Q: What does PBEsol give for SnMgPbS3 [Imm2, #44] (remark: without LO-TO splitting)?
A: The highest zone-center phonon frequency is 248 cm-1.

Q: What does PBEsol give for AgLi3Te [P63/m, #176] (remark: without LO-TO splitting)?
A: The highest zone-center phonon frequency is 342 cm-1.

Q: What does MACE-MPA-0 (machine-learned potential) give for Ga3Pd2 [P-3m1, #164] (remark: without LO-TO splitting)?
A: The highest zone-center phonon frequency is 208 cm-1.

Q: What does r2SCAN give for PdNb5 [Cmmm, #65] (remark: without LO-TO splitting)?
A: The highest zone-center phonon frequency is 237 cm-1.

Q: What does PET-MAD-S 1.6 (machine-learned potential) give for TlAgSe [P4/nmm] (remark: without LO-TO splitting)?
A: The highest zone-center phonon frequency is 139 cm-1.

Task: estimate the PBEsol result for PtIrLa [P-6m2, #187] (remark: without LO-TO splitting).
Answer: highest zone-center phonon frequency 217 cm-1

Q: What does r2SCAN give for Al2Ga3TlN6 [P3m1, #156] (remark: without LO-TO splitting)?
A: The highest zone-center phonon frequency is 818 cm-1.

Task: estimate the PBEsol result for InSeO3F [P21/m, #11] (remark: without LO-TO splitting).
Answer: highest zone-center phonon frequency 832 cm-1

Q: What does r2SCAN give for GaRh2Ge [Fm-3m, #225] (in the Co2GaGe lattice) (remark: without LO-TO splitting)?
A: The highest zone-center phonon frequency is 260 cm-1.

Task: estimate the SevenNet-l3i5 (machine-learned potential) result for Sc4CS2 [Cmmm, #65] (remark: without LO-TO splitting).
Answer: highest zone-center phonon frequency 404 cm-1

Q: What does HSE06+D3 give for XeBr2 [I4/mmm, #139] (remark: without LO-TO splitting)?
A: The highest zone-center phonon frequency is 321 cm-1.

Q: What does PET-OMat-S (machine-learned potential) give for ZnPd2Pt2 [Immm, #71] (remark: without LO-TO splitting)?
A: The highest zone-center phonon frequency is 198 cm-1.

Task: estimate the r2SCAN result for 2H-SiC [P63mc, #186] ([1-100] axis strained uniaxially by +1.6%) (remark: without LO-TO splitting).
Answer: highest zone-center phonon frequency 842 cm-1
As measured, unstrained SiC (3C (zinc blende), F-43m) has a highest zone-centre phonon of 797.5 cm⁻¹ (292 K, FTIR reflectance).

Task: estimate the PBEsol result for PdV2 [P4/nmm, #129] (pressurized to 6 GPa) (remark: without LO-TO splitting).
Answer: highest zone-center phonon frequency 344 cm-1

Q: What does PBEsol give for GaAl3As2Bi2 [P3m1] (on the lattice of GaAl3As2Sb2) (remark: without LO-TO splitting)?
A: The highest zone-center phonon frequency is 363 cm-1.

Task: estimate the PBEsol result for BaEu4Li [P4/mmm] (remark: without LO-TO splitting).
Answer: highest zone-center phonon frequency 254 cm-1